Simulation summary

| compound | space group | system | theory | remark | result | observed |
|---|---|---|---|---|---|---|
| zinc-blende TaC | - | - | PBEsol | - | density of states within about 0.2 eV of the Fermi energy 0.353 states/eV per atom; avg. Fermi velocity vF 7.052 10⁵ m/s | - |
| WNbCo6 | P-6m2 | - | MACE-MPA-0 (machine-learned potential) | - | minimum optical phonon frequency ω_min at the Γ point (imaginary modes negative) 107.1 1/cm | - |
| Sc2LaAlO6 | R3 | - | r²SCAN | - | volume per atom 12.0 A^3/atom | - |
| Fe5Pt2Ni3 | P4/mmm | -1% (001) biaxial strain | PBEsol | - | computed band-gap energy 0.00 eV | - |
| LiHoMn2F8 | I422 | - | PBE+U | - | a-axis lattice constant 5.273 angstrom; cell parameter along the c axis 10.56 angstrom | - |
| HfGeN2 | C2/m | - | PET-MAD-S 1.6 (machine-learned potential) | - | minimum optical phonon frequency ω_min at the Γ point (imaginary modes negative) -167.6 1/cm | - |
| antiperovskite Mn3ZnC | Pm-3m | collinear AFM, moments changing sign from one (111) plane to the next | PW91 | - | net spin moment 0.00 μB/atom | Mn3ZnC (cubic perovskite, Pm-3m): saturation moment per atom = 0.942 μB (ferromagnetic cubic phase, extrapolated from 231 K) |
| HfSnSSe3 | P3m1 | - | PET-OMAD-S+D3(BJ) (machine-learned potential) | - | G_VRH 25.68 GPa; Young's modulus (Voigt–Reuss–Hill average) 64.17 GPa; single-crystal elastic constant C11 117.4 GPa; single-crystal elastic constant C12 30.19 GPa; single-crystal elastic constant C13 19.34 GPa; single-crystal elastic constant C33 48.94 GPa | - |
| GaP | - | sheet | HSE06 | - | computed direct gap Eg,dir 3.083 eV | - |
| Al4As3N | P-43m | on the lattice of Ga4As3N | PBEsol | doubtful | density of states within about 0.2 eV of the Fermi energy 0.045 states/eV per atom | - |
| Sr2SiCO6 | R32 | - | PBE | - | volume per atom 15.8 A^3/atom | - |
| Al4P3As | Amm2 | - | PET-OMat-S (machine-learned potential) | - | volume per atom 21.5 A^3/atom | - |
| HfNiSi | F-43m | - | PBEsol | - | minimum optical phonon frequency ω_min at the Γ point (imaginary modes negative) 245.6 1/cm; extraordinary minus ordinary refractive index 0.000 | - |
| BaPCl | I4mm | - | PBEsol | - | volume per atom 30.3 A^3/atom | - |
| ZrSiO4 | P4/mmm | - | PBEsol | - | crystallographic density Dx 5.350 g/cc; mean nearest-neighbour distance 2.063 angstrom; a-axis lattice constant 3.410 angstrom; cell parameter along the c axis 4.893 angstrom; average Si-site bond length (8 nearest neighbors) 2.044 angstrom | ZrSiO4 (zircon, I41/amd): density = 4.669 g/cm³ (at STP) |
| LaSc2FeO6 | R3 | - | PET-OMat-S (machine-learned potential) | - | minimum optical phonon frequency ω_min at the Γ point (imaginary modes negative) 105.7 1/cm | - |
| AlBNAs | R3m | at 2 GPa | r2SCAN+rVV10 | - | relative volume change -2.268 % | - |
| Mg2SnSiO6 | Cm | - | SevenNet-l3i5 (machine-learned potential) | - | minimum optical phonon frequency ω_min at the Γ point (imaginary modes negative) 63.72 1/cm | - |
| ZnSe | P63mc | lattice fixed to that of ZnS | r2SCAN+D3(BJ) | - | computed direct gap Eg,dir 2.742 eV | unstrained ZnSe (wurtzite, P63mc): band gap = 2.8 eV (300 K, direct) |
| HfZrGe2S8 | P422 | - | PET-MAD-S 1.6 (machine-learned potential) | - | volume per atom 19.3 A^3/atom | - |
| ordered Ga0.8Al0.2As | R3m | - | PBE | - | directionally averaged hole effective mass (harmonic mean) 0.065 m_e | - |
| R8 Ge | - | (0001) in-plane biaxial strain of +3%, no out-of-plane cell relaxation | PBEsol | - | density of states within about 0.2 eV of the Fermi energy 0.169 states/eV per atom | - |
| MoReS2Se2 | - | sheet, biaxial in-plane strain ε = -1.6% | PBE | - | computed band-gap energy 0.00 eV | - |
| Cu2InGaO4 | P-3m1 | +2% (10-10) biaxial strain | PBE | - | computed band-gap energy 0.17 eV | - |
| pyrite-type RuS2 | Pa-3 | at 6 GPa | r²SCAN | without LO-TO splitting | highest-frequency Γ mode without LO–TO splitting 450 1/cm | - |
| CuCdC2O6 | R-3 | - | MACE-MPA-0 (machine-learned potential) | without LO-TO splitting | highest-frequency Γ mode without LO–TO splitting 1323 1/cm | - |
| CuIr | P4/mmm | - | SevenNet-l3i5 (machine-learned potential) | - | minimum optical phonon frequency ω_min at the Γ point (imaginary modes negative) 99.45 1/cm | - |
| Li2CdZnF6 | R3 | -1% (11-20) biaxial strain | PBEsol | - | strain energy 0.746 meV atom⁻¹; mean in-plane stress (negative in compression) -0.997 GPa | - |
| B2 AlNi | Pm-3m | +4.5% biaxial strain in the (111) plane | PET-MAD-S 1.6 (machine-learned potential) | - | volume per atom 12.7 A^3/atom | unstrained AlNi (Pm-3m): volume = 11.96 Å³/atom (diffraction) |
| Eu3GaO | Pm-3m | uniaxially strained by +1.5% along [111] | PBE | - | a-axis lattice constant 4.964 angstrom; crystallographic density Dx 7.356 g/cc; mean nearest-neighbour distance 2.683 angstrom; smallest first-neighbour distance of europium 2.482 angstrom; longest Eu bond length in the first coordination shell 2.482 angstrom; average transverse strain -0.371 % | - |
| W2Mo2S3Se5 | P3m1 | -3% biaxial strain in the (0001) plane | GFN1-xTB (tight binding) | - | volume per atom 17.6 A^3/atom | - |
| Sr2HfZrO6 | P21/c | +1.6% biaxial strain in the (001) plane | LDA | - | average electron effective mass 0.61 m_e | - |